Simulation summary

PBE predicts that Ga2NP (P3m1) has a unit-cell edge length a of 3.554 Å, a c of 5.901 Å, a mass per unit volume of 4.744 g/cm3, an average nearest-neighbor distance of 2.089 Å and a shortest interatomic distance d_min of 1.978 Å. PBE gives ScNbC2 (R-3m) a unit-cell edge length a of 3.202 Å, a c of 15.92 Å, a mass per unit volume of 5.705 g/cm3, an average nearest-neighbor distance of 2.255 Å and a shortest interatomic distance d_min of 2.233 Å. PBE gives a titanium-on-yttrium substitution in YAlO3 (Imma) (1 in 8) a unit-cell edge length a of 5.254 Å, a b-axis lattice constant of 7.500 Å, a c of 5.237 Å, an average of the 5 shortest interatomic distances from the doping site of 2.132 Å and a relative change in mean atomic volume of -0.681 %. PBE gives CdSnO3 (Pnma) a unit-cell edge length a of 5.650 Å, a b-axis lattice constant of 8.009 Å, a c of 5.539 Å, a mass per unit volume of 7.397 g/cm3, an average nearest-neighbor distance of 2.125 Å and a shortest interatomic distance d_min of 2.079 Å. Experiment gives it a = 7.8 Å (distorted perovskite, pseudocubic cell, on the paper's own axes) and a density of 7.615 g/cm³ (perovskite type, X-ray cell volume). r²SCAN predicts that a phosphorus-on-nitrogen substitution (next to 3 Hf and 3 Ti) in Ti2HfCN2 (P3m1) (25% P) has a unit-cell edge length a of 3.167 Å, a c of 7.886 Å, an average of the 6 shortest interatomic distances from the doping site of 2.567 Å and a relative change in mean atomic volume of 8.910 %. PBE+D3(BJ) predicts that TiSnS2Se2 (Pm) has a unit-cell edge length a of 5.855 Å, a b-axis lattice constant of 3.543 Å, a c of 6.439 Å, a mass per unit volume of 4.831 g/cm3, an average nearest-neighbor distance of 2.508 Å and an interaxial angle β in the conventional cell of 90.30 degrees. LDA gives an indium-on-germanium substitution in Ti4AlGeC2 (P-6m2) (1 in 4) a unit-cell edge length a of 3.035 Å, a c of 13.28 Å, an average of the 12 shortest interatomic distances from the doping site of 2.914 Å and a relative change in mean atomic volume of 1.614 %. PBE+D3(BJ) gives Mo2S2SeTe (P3m1) a unit-cell edge length a of 3.259 Å and a c of 12.62 Å. PBEsol predicts that a vanadium-on-molybdenum substitution in WMoO6 (P4cc) (1 in 4) has a unit-cell edge length a of 5.249 Å, an average of the 5 shortest interatomic distances from the doping site of 1.820 Å and a relative change in mean atomic volume of 1.737 %. PBEsol predicts that Ge3Si (P3m1) has a unit-cell edge length a of 3.967 Å and a c of 13.00 Å. r²SCAN gives Zn4GeSi3N8 (P-4) a unit-cell edge length a of 4.471 Å and a c of 8.413 Å. PBEsol predicts that a bromine-on-tellurium substitution in Sc6NiTe2 (P31m) (1 in 6) has a unit-cell edge length a of 7.688 Å, a c of 3.643 Å, an average of the 9 shortest interatomic distances from the doping site of 2.981 Å and a relative change in mean atomic volume of -0.990 %. PBE predicts that GaAl2As2Sb (Cm) has a unit-cell edge length a of 13.83 Å, a b-axis lattice constant of 4.178 Å, a c of 5.899 Å, a mass per unit volume of 4.256 g/cm3, an average nearest-neighbor distance of 2.518 Å and an interaxial angle β in the conventional cell of 115.1 degrees. PBEsol gives GeSi4C (P3m1) a unit-cell edge length a of 3.605 Å and a c of 9.034 Å. LDA gives a platinum-on-copper substitution in chalcopyrite CuGaSe2 (I-42d) (under +0.75% of biaxial strain in the (001) plane, 1 in 8) a unit-cell edge length a of 5.565 Å, a c of 10.97 Å, an average of the 4 shortest interatomic distances from the doping site of 2.438 Å and a relative change in mean atomic volume of 0.986 %. PBE gives GeSi2 (Imm2) a unit-cell edge length a of 3.937 Å, a b-axis lattice constant of 11.80 Å and a c of 5.563 Å. PBE predicts that Se substituting for Sb (next to 3 Al and 1 Ga) in Ga3AlAsSb3 (P3m1) (8.33% Se) has a unit-cell edge length a of 4.305 Å, a c of 14.11 Å, an average of the 4 shortest interatomic distances from the doping site of 2.661 Å and a relative change in mean atomic volume of -0.572 %. r²SCAN gives a tantalum-on-thorium substitution in ThIr2 (Fd-3m) (1 in 8) a unit-cell edge length a of 7.634 Å, an average of the 16 shortest interatomic distances from the doping site of 3.121 Å and a relative change in mean atomic volume of -1.569 %. PBE predicts that K5Te3 (I4/m) has a unit-cell edge length a of 13.84 Å and a c of 6.538 Å. Measurements on K5Te3 (I4/m) find a = 13.742, c = 6.364 Å (X-ray diffraction). PBEsol predicts that an aluminum-on-silicon substitution (site 2 of 2) in coesite (SiO2) (C2/c) (1 in 8) has a unit-cell edge length a of 7.301 Å, a b-axis lattice constant of 12.67 Å, a c of 7.299 Å, an average of the 4 shortest interatomic distances from the doping site of 1.739 Å and a relative change in mean atomic volume of 4.424 %. r²SCAN gives a tin-on-gallium substitution in In2GaSb3 (P3m1) (1 in 4) a unit-cell edge length a of 4.594 Å, a c of 11.16 Å, an average of the 4 shortest interatomic distances from the doping site of 2.895 Å and a relative change in mean atomic volume of 2.615 %. PBE gives RhCuAl2 (P4/mmm) a unit-cell edge length a of 3.001 Å and a c of 6.025 Å. PBEsol gives Ni substituting for Zn (site 2 of 6) in MgZn3O4 (Pm) (1 in 12) a unit-cell edge length a of 5.552 Å, a b-axis lattice constant of 3.246 Å, a c of 10.67 Å, an average of the 4 shortest interatomic distances from the doping site of 1.949 Å and a relative change in mean atomic volume of -0.270 %. r2SCAN+D3(BJ) predicts that PbSnO3 (Cmcm) has a unit-cell edge length a of 3.197 Å, a b-axis lattice constant of 11.04 Å and a c of 7.875 Å. PBE gives Na2Li2Ba3SrH12 (P-4m2) a unit-cell edge length a of 5.788 Å and a c of 8.181 Å. PBE gives Mn2SbBi (P-6m2) a unit-cell edge length a of 4.201 Å and a c of 5.715 Å. PBEsol gives A7 Sb a unit-cell edge length a of 4.319 Å and a c of 11.13 Å. Measurements on it find a = 4.307, c = 11.273 Å (A7, 299 K). PBE+D3(BJ) gives Sn substituting for Ga in In3GaSe4 (P3m1) (1 in 4) a unit-cell edge length a of 4.002 Å, a c of 16.65 Å, an average of the 4 shortest interatomic distances from the doping site of 2.765 Å and a relative change in mean atomic volume of 1.735 %. r²SCAN gives a chlorine-on-nitrogen substitution in NaCl-type ThN (1 in 16) a unit-cell edge length a of 5.199 Å, an average of the 6 shortest interatomic distances from the doping site of 2.745 Å and a relative change in mean atomic volume of 1.744 %. PBE gives CrB-type CaSi (Cmcm) a unit-cell edge length a of 4.525 Å, a b-axis lattice constant of 10.75 Å, a c of 3.895 Å, a mass per unit volume of 2.390 g/cm3, an average nearest-neighbor distance of 2.764 Å and a shortest interatomic distance d_min of 2.449 Å. In experiments on CaSi (Cmcm), a = 4.59, b = 10.795, c = 3.91 Å (diffraction, on the paper's own axes) and the density is 2.39 g/cm³. PBEsol predicts that a tin-on-aluminum substitution in AlCu (R-3m) (1 in 16) has a unit-cell edge length a of 2.782 Å, a c of 12.20 Å, an average of the 12 shortest interatomic distances from the doping site of 2.768 Å and a relative change in mean atomic volume of 2.234 %. PBE predicts that Nb substituting for W in ZnWO4 (P2/c) (1 in 4) has a unit-cell edge length a of 4.732 Å, a b-axis lattice constant of 5.827 Å, a c of 4.996 Å, an average of the 6 shortest interatomic distances from the doping site of 2.028 Å and a relative change in mean atomic volume of 0.349 %.